ZrSeS (Imma) by PW91 → calculated bandgap 0.00 eV; vs experiment: ZrSeS (alloy, P-3m1): band gap = 1.32 eV (optical absorption)